* niobium arsenide in #160: r2SCAN cell volume per atom 17.8 A^3/atom; vs measured: NbAs (I41md): volume = 17.39 Å³/atom (diffraction)
* Sn3S5Se in #157, -0.75% biaxial strain in the (0001) plane: r2SCAN+D3(BJ) cell volume per atom 23.4 A^3/atom
* ordered Si0.5Ge0.5 in #44, -0.8% biaxial strain in the (001) plane: LDA cell volume per atom 21.9 A^3/atom
* 2H-BaNiO3 in P63/mmc, +1.5% biaxial strain in the (10-10) plane: r2SCAN+rVV10 cell volume per atom 13.3 A^3/atom; vs measured: unstrained BaNiO3 (P63/mmc): volume = 13.20 Å³/atom (diffraction)
* Sc2PBi in #194, at 0.5 GPa: r2SCAN+SOC cell volume per atom 22.4 A^3/atom
* tellurium in #152, -0.5% uniaxial strain along [0001]: PBEsol (remark: doubtful: it relaxed to a cell whose proportions differ from the given one's by over 8%) cell volume per atom 32.1 A^3/atom; vs measured: unstrained Te (P3221): volume = 33.77 Å³/atom (diffraction)
* MoW2GeC4 in #156, -0.5% biaxial strain in the (11-20) plane: r2SCAN+rVV10 cell volume per atom 12.4 A^3/atom
* Ag2Ca3 in #164: PET-MAD-S 1.6 (machine-learned potential) cell volume per atom 29.7 A^3/atom
* HgCdBeTe3 in #156: PBEsol cell volume per atom 30.1 A^3/atom
* In4IrPdLa2 in #38: PET-OMAD-S (machine-learned potential) cell volume per atom 22.7 A^3/atom
* LaBa2S3 in #164: r2SCAN cell volume per atom 30.0 A^3/atom
* Zr2HfGeO8 in #12: r2SCAN cell volume per atom 11.9 A^3/atom
* ZnRh5 in #123, +0.8% biaxial strain in the (001) plane: PBEsol cell volume per atom 13.5 A^3/atom
* ordered BeSe0.25Te0.75 in #115: PBEsol cell volume per atom 20.8 A^3/atom
* Cu2ZnCdV2O8 in C2/m, +4.5% biaxial strain in the (001) plane: r2SCAN cell volume per atom 12.2 A^3/atom
* Cu2Ti in #63: EAM (force field) (remark: doubtful: it relaxed to a cell whose proportions differ from the given one's by over 8%) cell volume per atom 13.9 A^3/atom